Calculated properties

- VIr3Ga2 [#123], at 5 gigapascals: PBEsol (remark: doubtful) second-order elastic constant C11 502.2 GPa
- BaPbSn2O6 [#155]: PBEsol softest optical mode frequency at q = 0 (negative if unstable) -72.01 cm⁻¹, mean clamped-ion dielectric constant 5.602, zero-frequency electronic refractive index (directional average) 2.367
- NaAlSiS4 [#82]: PET-OMAD-S (machine-learned potential) K0 28 GPa
- tetragonal AgInSe2, uniaxial strain ∥ [001]: +2.4%, transverse dimensions constant: r²SCAN energy at which optical absorption first reaches 10 per micrometre 1.928 eV, reflectance at 589 nm 27.85 %, real refractive index (589 nm) 3.094, k at 589 nm 0.626, real refractive index (193 nm) 1.941, k at 193 nm 2.007 [experiment: unstrained AgInSe2 (chalcopyrite, I-42d): refractive index 2.62 (at 10600 nm)]
- HfTaAl [#194]: WC computed bandgap 0.0 eV
- TiPtS4 [#10]: rev-vdW-DF2 ΔHf -0.9 eV/atom
- La3Cu2Zn4 [C2/m], +3.6% shear strain between [100] and [010]: AM05 average DOS within approximately ±0.2 eV of the Fermi level 0.839 states/eV per atom
- Ta2In [#139]: RPA@r2SCAN ΔHf 0.1 eV/atom
- AgCuZnGeTe4 [#82]: SevenNet-0 (machine-learned potential) ΔHf -0.2 eV/atom
- SrNbNO2 [#46], at 5 gigapascals: HSE06 computed lowest direct band-gap energy E_dir 2.530 eV [experiment: SrNbNO2 (alloy, I4/mcm) at ambient pressure: band gap 1.9 eV (optical absorption edge)]
- Mn4N [#221], ε_biax = -1.5% in the (110) plane: LDA total energy per atom referenced to zero strain 8.470 meV/atom, half-trace of the in-plane stress tensor (compression negative) -9.683 GPa
- MgGa [#12], +1.6% axial strain in the [001] direction: HSE06 computed bandgap 0.0 eV
- NiTaF6 [C2/m], on the lattice of PdTaF6: LDA largest local spin magnetic moment μ_spin 1.012 Bohr magnetons
- KYCoCl6 [P312]: HSE06 net magnetic moment μ 0.3 μB/atom
- AgAu5In2 [#25]: r²SCAN mean atomic volume 18 Å³/atom
- Li2PbSnS2Se2 [#3]: PBEsol computed bandgap 1.5 eV
- Dy2Si2O7 [#12]: SevenNet-l3i5+D3(BJ) (machine-learned potential) softest optical mode frequency at q = 0 (negative if unstable) 81.61 cm⁻¹
- HgAt2 [#122]: HSE06 mean atomic volume 48 Å³/atom
- Ag3PS4 [#31], applied [001]–[010] shear of +2.25%: r²SCAN hole conductivity effective mass (directional harmonic mean) 0.936 m_0, total energy per atom referenced to zero strain 0.408 meV/atom, shear stress component 0.262 GPa
- K3CeAs2S8 [#14]: HSEsol largest local spin magnetic moment μ_spin 0.975 Bohr magnetons
- NiZrGeAs [#129]: TM (remark: doubtful: it includes the strain energy of another functional's geometry) ΔHf -0.8 eV/atom
- CuMo8 [#139], +0.5% axial strain in the [110] direction: r²SCAN average DOS within approximately ±0.2 eV of the Fermi level 0.739 states/eV per atom, total energy per atom referenced to zero strain 0.242 meV/atom, axial stress under uniaxial loading (tensile positive) 1.024 GPa
- FeRh4AuGa2 [#123]: HSE06 average DOS within approximately ±0.2 eV of the Fermi level 0.363 states/eV per atom, spin polarisation near the Fermi level -20.70 %, largest local spin magnetic moment μ_spin 3.639 Bohr magnetons
- Pd2CuIn2 [C2/m], on the lattice of Au2CuIn2: PBEsol+DMFT computed bandgap 0.0 eV
- Fe3Cu3C2 [#155]: PET-OMat-S (machine-learned potential) (remark: without LO-TO splitting) highest phonon wavenumber at q = 0 (without LO–TO splitting) 638 cm⁻¹
- Al4SiGeS10 [#1]: HSE06 (remark: doubtful: it includes the strain energy of another functional's geometry) ΔHf -0.8 eV/atom
- Co3In2 [#164]: PET-OMat-S (machine-learned potential) second-order elastic constant C44 51.14 GPa, isotropic Poisson ratio (VRH) 0.392, longitudinal sound velocity vl (polycrystalline) 4.002 km s⁻¹, transverse acoustic velocity vT in polycrystalline form 1.688 km s⁻¹, Debye characteristic temperature from elastic data 224.9 K
- L12 CrPd3, +1.6% biaxial strain parallel to (001), zero out-of-plane strain: HSE06 average DOS within approximately ±0.4 eV of the Fermi level 0.724 states/eV per atom, spin polarisation near the Fermi level -21.04 %, largest local spin magnetic moment μ_spin 3.927 Bohr magnetons
- Sr4Hf3O10 [I4/mmm], -0.5% biaxial strain in the (110) plane: r²SCAN electron effective mass m* 0.51 m_0
- Eu2MgZnAl6 [#21]: HSE06 net magnetic moment μ 1.4 μB/atom
- ScAuSn5 [#123]: HSE06 ΔHf -0.1 eV/atom
- CS2 [#164]: LDA average DOS within approximately ±0.2 eV of the Fermi level 0.366 states/eV per atom, average electron speed at the Fermi level 7.490 10⁵ m/s, energy per atom referenced to the Pa-3 structure 830.2 meV/atom